Computed values

formula, space group, theory, compression modulus [GPa], measured
La4ThAu2Bi, No. 140, r2SCAN+rVV10, 59, -
scheelite-type lead tungstate, -, r²SCAN, 76, "bulk modulus = 66 GPa (powder, equation of state fitted to measured pressure-volume data)"
Mg29Ga2Te32, P-42m, r2SCAN+rVV10, 35, -
Ba4As2Se, No. 122, r²SCAN, 32, -
BaNiO2, No. 63, r2SCAN+rVV10, 103, -
BaTiF6, R-3m, r²SCAN, 59, -
CuMn2AlO6, No. 2, r2SCAN+U, 114, -
ordered Ba0.5Sr0.5O, No. 123, r²SCAN, 83, -
LiSr4AgAs2Te2, No. 59, r2SCAN+rVV10, 44, -
K2Ra2BaO4, C2/m, r²SCAN, 35, -
BaThAs2, No. 166, r²SCAN, 61, -
VMoC, Pca21, r²SCAN, 287, -
Ti3W10C13, No. 166, r²SCAN, 370, -
MoFeAs2, No. 11, r²SCAN, 123, -
Zr6CN3, R3, r²SCAN, 200, -
TmCo4Sn6, No. 121, r²SCAN, 113, -